Simulation summary

According to r²SCAN, Si substituting for Ga (site 2 of 2) in Sc3InGa2N6 [Cm] (1 in 4) has a calculated widest gap near the Fermi level of 1.750 eV and a calculated gap between filled and empty levels of 0.000 eV.
At the HSE06@PBE level, a two-dimensional (2D) nanosheet of GeAsSe shows a calculated widest gap near the Fermi level of 2.583 eV and a calculated gap between filled and empty levels of 2.583 eV.
At the GGA-PBEsol level, GaAlAs2 [Pmn21, No. 31] shows a calculated widest gap near the Fermi level of 1.124 eV and a calculated gap between filled and empty levels of 1.124 eV.
At the GGA-PBEsol level, AgCu3O2 [R-3m, No. 166] shows a calculated widest gap near the Fermi level of 0.702 eV and a calculated gap between filled and empty levels of 0.702 eV.
At the HSE06@PBE level, Mo substituting for W (next to 3 Se and 3 Te) in W2Se3Te [P3m1] (1 in 8) shows a calculated widest gap near the Fermi level of 1.283 eV and a calculated gap between filled and empty levels of 1.283 eV.
According to GGA-PBE, InAlN2 [P3m1, No. 156] (biaxially strained by +1.6% in the ordered crystal's own (0001) plane) has a calculated widest gap near the Fermi level of 1.023 eV and a calculated gap between filled and empty levels of 1.023 eV. In experiments on Al0.5In0.5N (alloy, wurtzite, P63mc), the optical gap is 2.56 eV (film, sputtered on sapphire, degenerate n-type 10^20-10^21 cm-3, Burstein-Moss shifted).
At the GGA-PBEsol level, Al3As2Sb [Cm, No. 8] shows a calculated widest gap near the Fermi level of 1.025 eV and a calculated gap between filled and empty levels of 1.025 eV.
At the rSCAN level, Al substituting for Si (site 1 of 2) in Ge3Si [P3m1] (1 in 8) shows a calculated widest gap near the Fermi level of 0.343 eV and a calculated gap between filled and empty levels of 0.000 eV.
According to GFN1-xTB (tight binding), a neutral sulfur-on-tungsten antisite defect (site 2 of 4) in W4S3Se5 [Pm, No. 6] (calculated in a cell of 24 atoms) has a calculated widest gap near the Fermi level of 0.376 eV and a calculated gap between filled and empty levels of 0.151 eV.
According to DFT-LDA, Zn substituting for Ga (site 4 of 4) in Ga4Te3S [P1] (1 in 16) has a calculated widest gap near the Fermi level of 0.480 eV and a calculated gap between filled and empty levels of 0.000 eV.
At the revTPSS level, SnSe2O6 [Pa-3, No. 205] shows a calculated widest gap near the Fermi level of 3.204 eV and a calculated gap between filled and empty levels of 3.204 eV.
At the PBEsol0 level, Pb substituting for In in InGaAl2O6 [Cm] (1 in 4) shows a calculated widest gap near the Fermi level of 1.593 eV, a calculated gap between filled and empty levels of 1.549 eV, a net spin moment of the cell of 1 μB and a largest spin moment on one atom of 0.283 μB.
According to HSE, In3AlO6 [R3] has a calculated widest gap near the Fermi level of 3.373 eV and a calculated gap between filled and empty levels of 3.373 eV.
At the HSEsol level, an antimony dopant on a titanium site in tetragonal lead(II) titanate [P4mm, No. 99] (doped at 1 in 8, biaxially strained by +2% in the (001) plane) shows a calculated widest gap near the Fermi level of 2.435 eV and a largest spin moment on one atom of 0.362 μB.
At the r²SCAN level, Cu3NbSe4 (copper niobium selenide) [P-42m, No. 111] (biaxially strained by -3% in the ordered crystal's own (001) plane) shows a calculated widest gap near the Fermi level of 1.334 eV and a calculated gap between filled and empty levels of 1.334 eV. Experimentally, unstrained Cu3NbSe4 (P-43m) has a band gap of 2.17 eV (powder, diffuse reflectance edge).
According to HSE, a zinc dopant on an aluminum site (site 1 of 2) in YScAl2N4 [P2/m, No. 10] (1/8 substitution) has a calculated widest gap near the Fermi level of 1.791 eV and a calculated gap between filled and empty levels of 0.000 eV.